Calculated properties

compound  symmetry  system  functional  remark  result  experiment
MnFeNi  I4mm  -  PBE  not the ground state  density of states within about 0.2 eV of the Fermi energy 1.383 states/eV per atom; mean magnitude of the group velocity on the Fermi surface 2.267 10⁵ m/s; degree of spin polarisation around EF 46.99 %; highest spin magnetic moment among all atomic sites 2.234 Bohr magnetons  -
TiCrO3  R3c  -  PET-OMat-S (machine-learned potential)  -  V/N 11 Å^3/atom  -
rhombohedral MgCdS2  R-3m, #166  -0.75% (0001) biaxial strain  TASK  -  calculated Eg^dir 3.091 eV  -
Cr4GaAlC2  P-6m2  -  SCAN  -  density of states within about 0.2 eV of the Fermi energy 0.672 states/eV per atom  -
tetragonal In2AlSbAs2  I-4m2, #119  -  PBE0  -  calculated Eg^dir 1.005 eV  -
tetragonal YSc2N3  I4/mmm, #139  +0.8% (001) biaxial strain  r2SCAN  -  V/N 13 Å^3/atom  -
InGaAl2N4  P3m1  -  PBEsol  -  V/N 12 Å^3/atom  -
trigonal V2S2SeTe  P3m1, #156  same cell size and shape as Mo2S2SeTe  PBE  -  calculated band gap 0.0 eV  -
orthorhombic tridymite (SiO2)  C2221, #20  -1% strain applied along the [100] axis  non-SCC DFTB (tight binding)  -  E_strained − E_unstrained 0.196 meV/atom; uniaxial stress σ (positive in tension) -0.445 GPa  -
rhombohedral Ru2RhNiAl4  R-3m, #166  -  PBEsol  -  volumetric mass density 7.620 g/cc; average nearest-neighbor distance 2.526 angstrom; lattice constant a 4.174 angstrom; cell length c 20.44 angstrom; ⟨dNN⟩ (Rh site, 8-fold coordination) 2.561 angstrom  -
trigonal GaAl2N3  P3m1, #156  -  PBE  doubtful  directionally averaged hole effective mass (harmonic mean) 0.556 m0  -
Sb3GaSe2Te4  -  sheet  PBE  -  directionally averaged hole effective mass (harmonic mean) 0.528 m0  -
orthorhombic Al3AsSb2  Imm2, #44  -  PBE+D3(BJ)  -  V/N 27 Å^3/atom  -
zinc-blende AlAs  F-43m  -  PBE+D3(BJ)  -  K0 72 GPa  bulk modulus 78.1 GPa
tetragonal LaPd2Ge2  I4/mmm, #139  +3% axial strain along [100] at fixed cross-section  r2SCAN  -  density of states within about 0.2 eV of the Fermi energy 0.520 states/eV per atom; E_strained − E_unstrained 8.562 meV/atom; uniaxial stress σ (positive in tension) 4.784 GPa  -
Zn2SSe  P3m1  at 2 GPa  PBEsol  -  calculated Eg^dir 1.507 eV  -
InN  -  +3% (10-10) biaxial strain  PBEsol  -  cell length c 5.888 angstrom; volumetric mass density 6.678 g/cc; average nearest-neighbor distance 2.171 angstrom; shortest N–neighbor distance in the first coordination shell 2.171 angstrom; maximum distance from N to its first-shell neighbors 2.200 angstrom; perpendicular strain ε⊥ along the (10-10) normal -2.596 %  unstrained InN (P63mc): a = 3.533, c = 5.692 Å, density 6.81 g/cm³ (298 K)
α-Fe2O3  R-3c, #167  -  PBE  doubtful: the gap is so narrow that the bands may be inverted  directionally averaged hole effective mass (harmonic mean) 0.942 m0  -
Hg2TeO3  Pma2  at 2 GPa  MACE-MPA-0+D3(BJ) (machine-learned potential)  doubtful  V/N 17 Å^3/atom  Hg2TeO3 (Pma2) at ambient pressure: volume 19.69 Å³/atom (diffraction)
SnGe6SeTe6  Cm  +4.5% uniaxial strain along [100]  PBE  -  maximum distance from Te to its first-shell neighbors 3.441 angstrom  -
rhombohedral NaSbOSe  R3m, #160  -  WC  -  min. optical phonon freq. at Γ (imag. as negative) 43.55 cm⁻¹  -
tetragonal Al2TaRu3  P4/mmm, #123  -  PBE  -  density of states within about 0.2 eV of the Fermi energy 0.359 states/eV per atom; polarization-averaged intraband plasma energy 4.735 eV; basal-plane Drude plasma energy ħω_p 4.865 eV; unscreened plasma frequency along c 4.462 eV; orientationally averaged ρλ figure of merit 14.29 10⁻¹⁶ Ω m²; basal-plane resistivity scaling figure of merit (ρ0λ) 14.55 10⁻¹⁶ Ω m²  -
fluorite-type SrCl2  -  applied [110]–[001] shear of +1.5%  PBE  -  static εr 8  unstrained SrCl2 (Fm-3m): static permittivity 9.19 (298 K)
tetragonal FeRe2CSn  P4/mmm, #123  -  revPBE  not the ground state  net spin moment 0.3 μB per atom  -